With HSE, we obtain for the (100) face of Ga2BN3 in Imm2 (thickness t = 5.9 Å) a theoretical electronic band gap of 3.16 eV.

With HSE, we obtain for the (010) face of KCNSe in P21/c (thickness t = 11.2 Å) a theoretical electronic band gap of 4.59 eV.

With HSE, we obtain for a (110) slab of HgSb2 (about 10 Å thick, with arsenic in place of the outermost antimony) a theoretical electronic band gap of 0.00 eV.

Calculations on a free-standing 2D crystal of SrCaI4 in P2/m (1L nanosheet) with HSE06+D3 yield a theoretical electronic band gap of 5.12 eV.

Calculations on Ca4IrCu in C2/c with vdW-DF3-opt1 yield a theoretical electronic band gap of 0.00 eV.

Calculations on Hf2CSe in R3m with HSE03 yield a theoretical electronic band gap of 0.00 eV.

With HISS, we obtain for LaFeSi3 in I4mm a theoretical electronic band gap of 0.00 eV.

When GaTe (layered, C2/m) is measured, the band gap is 1.8 eV (0 K). With r2SCAN-L, we obtain for NaCl-type gallium monotelluride a theoretical electronic band gap of 0.00 eV.

With HSE, we obtain for the (001) face of Sr8Ca in I4/mmm (thickness t = 8.8 Å) a theoretical electronic band gap of 0.00 eV.

With r²SCAN, we obtain for the (010) face of Sc6PtCu5 in Cmmm (thickness t = 20.5 Å) a theoretical electronic band gap of 0.00 eV.

With r²SCAN, we obtain for a (11-20) slab of Hf2ZnN (approximately 10 Å thick, indexed in the ordered unit cell, with Cd on the outermost Zn sites) a theoretical electronic band gap of 0.00 eV.

Calculations on the (100) surface of CaAuInGa in C2/m (5.2 Å film) with GGA-PBEsol yield a theoretical electronic band gap of 0.00 eV.

With HSE, we obtain for a (10-10) slab of Sc3NiAl3Si2 (thickness ≈ 11 Å, indices referred to the ordered cell) a theoretical electronic band gap of 0.00 eV.

Calculations on Zn3Se2Te in F222 with DD-r2SCANH yield a theoretical electronic band gap of 2.32 eV.

With r²SCAN, we obtain for CoAl3 in P63/mmc a theoretical electronic band gap of 0.00 eV.

With r²SCAN, we obtain for Cr5NiS8 in P-1 (remark: not the ground state) a theoretical electronic band gap of 0.00 eV.

With r²SCAN, we obtain for the (001) surface of AuAgSn2 in P21/m (21.1 Å film) a theoretical electronic band gap of 0.00 eV.

Calculations on Nb2W2Mo in Fmm2 with HSE yield a theoretical electronic band gap of 0.00 eV.

Measurements on GaTe0.5Se0.5 (alloy, monoclinic, C2/m) find a band gap of 1.8 eV (nanostructure, photoluminescence). Calculations on Ga2TeSe in P63mc with HSE06+D3 yield a theoretical electronic band gap of 1.31 eV.

Calculations on the (110) face of MgRuCoSi in F-43m (thickness t = 6.2 Å) with HISS yield a theoretical electronic band gap of 0.00 eV.

Calculations on the (100) face of Si2GeSn in Ama2 (H-terminated 6.0 Å slab) with sX-LDA yield a theoretical electronic band gap of 1.57 eV.

As measured, bulk MgTe (phase not stated) has a band gap of 3.6 eV. Calculations on a free-standing 2D crystal of magnesium telluride in R-3m (1L nanosheet) with HSEsol yield a theoretical electronic band gap of 3.67 eV.

In experiments on bulk RhGe (Pnma), the band gap is 0 eV (a metal, no gap). Calculations on the (001) face of rhodium monogermanide in Pnma (thickness t = 12.9 Å) with optB88-vdW yield a theoretical electronic band gap of 0.00 eV.

With HSE, we obtain for PdAg2 in I4/mmm a theoretical electronic band gap of 0.00 eV.

Calculations on a (111) film of ThPb3 (about 11 Å thick, with In for the outermost Pb) with GGA-PBEsol yield a theoretical electronic band gap of 0.00 eV.

With BEEF-vdW, we obtain for the (10-10) face of YZr2N3 in P-3m1 (thickness t = 14.2 Å) a theoretical electronic band gap of 0.00 eV.

With r²SCAN, we obtain for the (110) face of Au5Zn2 in C2/c (thickness t = 9.1 Å) a theoretical electronic band gap of 0.00 eV.

As measured, bulk GeTe (distorted rock salt, R3m) has a band gap of 0.6 eV. With HISS, we obtain for the (110) face of germanium(II) telluride in P4/m (thickness t = 13.8 Å) a theoretical electronic band gap of 0.29 eV.

Calculations on Hf5C4N in C2/m with HSE yield a theoretical electronic band gap of 0.00 eV.

With HSE12s, we obtain for a (101) slab of Mg5Zr4 (film thickness ca. 8 Å, Miller indices {103} in the underlying tetragonal lattice, Zn substitution at the outermost Mg positions) a theoretical electronic band gap of 0.00 eV.

Calculations on MgTeO4 in F-43m with MS1 yield a theoretical electronic band gap of 3.22 eV.

With DFT-LDA, we obtain for the (100) surface of ScMo5 in Cmmm (11.1 Å film) a theoretical electronic band gap of 0.00 eV.